At the PET-OMat-S+D3(BJ) (machine-learned potential) level, CuTlI4 (I-4) shows a second-order elastic constant C44 of 11.24 GPa, a Hill-averaged Poisson ratio of 0.267, a polycrystalline longitudinal elastic wave velocity v_l of 2.057 km s⁻¹, a transverse wave speed c_T in a polycrystalline solid of 1.159 km s⁻¹ and a Debye temperature Θ_D from the average sound velocity of 115.4 K. At the DFT (PBEsol) level, CuGdO2 (No. 194) (at a pressure of 1.5 GPa) shows a cell length a of 3.571 Å, a length of lattice vector c of 11.23 Å, a volumetric mass density of 6.769 g/cm³, an average nearest-neighbor distance of 1.917 Å, a distance from copper to the closest atom in its first coordination shell of 1.790 Å and a largest Cu–ligand distance in the first coordination shell of 1.790 Å. According to rVV10, BrI3La4Pt4 (No. 8) has a theoretical electronic band gap of 1.13 eV. According to WC, CsKHfF6 (P312) (remark: doubtful: it includes the strain energy of another functional's geometry) has an E_form of -3.46 eV atom⁻¹. At the DFT (r2SCAN) level, HfTiZn2 (No. 225) shows an average volume per atom of 16.5 Å^3/atom. According to DFT (PBEsol), Si3Sn (No. 44) (-1.6% uniaxial strain parallel to [001]) has a frequency of the lowest Γ-point optical mode (negative values denote imaginary frequencies) of 42.95 cm⁻¹. At the DFT (PBEsol) level, CaZn2P2 (P-3m1) shows a frequency of the lowest Γ-point optical mode (negative values denote imaginary frequencies) of 90.67 cm⁻¹, a Tr(κ_L)/3 at room temperature of 6.831 W/m·K, a κ_L (⊥ c, 300 K) of 7.718 W/m·K, a c-axis phonon thermal conductivity κ_ph at room temperature of 5.056 W/m·K and an orientation-averaged phonon thermal conductivity at room temperature for isotopically pure material of 7.050 W/m·K. Measurements on it find a thermal conductivity of 3.3 W/(m K) (295 K, experimental lattice thermal conductivity). According to DFT (PBEsol), CdPb3STe3 (No. 47) has a Debye temperature Θ_D from the average sound velocity of 185.8 K.